Calculated properties

compound  symmetry  system  functional  volume per atom [Å3/atom]  experiment
orthorhombic Ag-Cu-Al compound Ag3CuAl4  Pmmm, #47  -  r²SCAN  15.6  -
tetragonal silica  I41/amd, #141  -  HSE  8.5  SiO2 (P3221): volume 12.56 Å³/atom (diffraction)
orthorhombic Fe-Cd-Ga compound FeCdGa5  Ama2, #40  -  optPBE-vdW  17.0  -
orthorhombic B4 Mg1 Si1  Pmmm, #47  -  GGA-PBEsol  8.9  -
D019 WCo3  -  +1.2% biaxial strain in the (0001) plane  EAM (force field)  12.3  unstrained WCo3 (P63/mmc): volume 11.69 Å³/atom (diffraction)
tetragonal Ti-Rh compound Ti2Rh  I4/mmm, #139  -1.5% uniaxial strain along [001]  MS-PBEl  15.2  -
Fe3Cu4  R3  -  EAM (force field)  11.9  -
15R-ZnS  R3m  -  HISS  19.6  volume 19.85 Å³/atom (15-layer polytype, diffraction)
trigonal RbLiIrCl6 (rubidium lithium iridium chloride)  P312, #149  -  GGA-PBEsol  27.7  -
monoclinic Ca-Ag-Pd-Zn compound Ca4AgPd3Zn2  C2, #5  -  r²SCAN  21.8  -
monoclinic Fr3YLu2S6 (francium yttrium lutetium sulfide)  C2/m, #12  at 1 GPa  GGA-PBEsol  27.3  -
In3Sb2As  I4/mmm  -  AM05  26.0  -